Simulation summary

Compound  Symmetry  Case  Theory  Volume [Å³ per atom]  experiment
orthorhombic KScPb2O6  Amm2, orthorhombic  -  LDA  14.3  -
trigonal Zn2SSe  P3m1, trigonal  -  LDA  20.6  -
tetragonal FeCo3PtNi3  P4mm, tetragonal  -1% uniaxial strain along [001]  PET-OMat-S (machine-learned potential)  11.5  -
tetragonal Ru3PtPdSi5  P4mm, tetragonal  -  MACE-MPA-0 (machine-learned potential)  13.4  -
MoTiN2  P4/mmm  -  PET-OMat-S (machine-learned potential)  9.9  -
hexagonal Pd6Ge2Si  P-62m, hexagonal  P-62m order with 50% unlike pairs  PBE  15.1  -
orthorhombic ZnSiN2  Pna21, orthorhombic  -1% uniaxial strain along [001]  PET-MAD-S 1.6 (machine-learned potential)  10.2  -
AuAg9InSn  P4mm  +2% uniaxial strain along [001]  PBEsol  17.6  -
tetragonal HfSnSi2O8  I-4m2, tetragonal  -3.6% biaxial strain in the (001) plane  PBE  10.5  -
anatase TiO2  -  -2.4% uniaxial strain along [001]  PET-MAD-S 1.6 (machine-learned potential)  11.2  unstrained TiO2 (I41/amd): volume 11.17 Å³/atom (diffraction)
cubic Mg2HfSnO6  Fm-3m, cubic  at 4.5 GPa  PBE  13.0  -
CuAlSSe  R3m  -  PBEsol+D3(BJ)  19.3  -
cubic Hf3N4  I-43d, cubic  -  PBEsol  15.3  -
monoclinic TiGe2O6  C2, monoclinic  -  rigid-ion Morse (force field)  17.6  -
SnSi7  Amm2  at 1.5 GPa  LDA  20.7  -
rhombohedral GeTe  -  -0.8% biaxial strain in the (0001) plane  MACE-MPA-0 (machine-learned potential)  28.4  unstrained GeTe (Fm-3m): volume 27.27 Å³/atom (diffraction)
trigonal MgCu2O3  P3m1, trigonal  -  PBEsol  11.4  MgCu2O3 (Pmmn): volume 9.94 Å³/atom (diffraction)
orthorhombic Nb2Ti6Si7Ge  Pmmm, orthorhombic  at 2 GPa  optB88-vdW  15.2  -
Al3PAsSb  P3m1  -  MACE-MPA-0 (machine-learned potential)  24.2  -
Fe4Ta2O9  P-3c1  +1.5% biaxial strain in the (0001) plane  PBE  11.4  -
tetragonal Th2Cu  I4/mcm, tetragonal  -  MACE-MPA-0 (machine-learned potential)  26.1  volume 26.00 Å³/atom (diffraction)
SnMgO2  P4mm  -  LDA  16.6  -
fcc Ti  -  -  PET-OMat-S (machine-learned potential)  17.2  Ti (P63/mmc): volume 17.64 Å³/atom (diffraction)
trigonal TiSnSe  P3m1, trigonal  -  PBE  22.3  -
monoclinic Sn3Si2  Cm, monoclinic  -1% biaxial strain in the (001) plane  GFN1-xTB (tight binding)  28.1  -
orthorhombic PdIn2Zn  Pmm2, orthorhombic  -  PBEsol  18.3  -
Hf2Se3Te  Cm  P3m1 order  MACE-MPA-0+D3(BJ) (machine-learned potential)  25.2  -
monoclinic HfNb5N6  C2/m, monoclinic  +1.5% uniaxial strain along [100]  SevenNet-0 (machine-learned potential)  11.1  -
monoclinic In2Al5  C2/m, monoclinic  -1% biaxial strain in the (100) plane  LDA  18.6  -
Ga3AlO6  Cm  -0.8% biaxial strain in the (001) plane  PET-OMat-S (machine-learned potential)  10.6  -
trigonal HgZrNSb  P3m1, trigonal  -  PBE  27.0  -
CdIn2SiO6  P4/mmm  -  PBE  12.2  -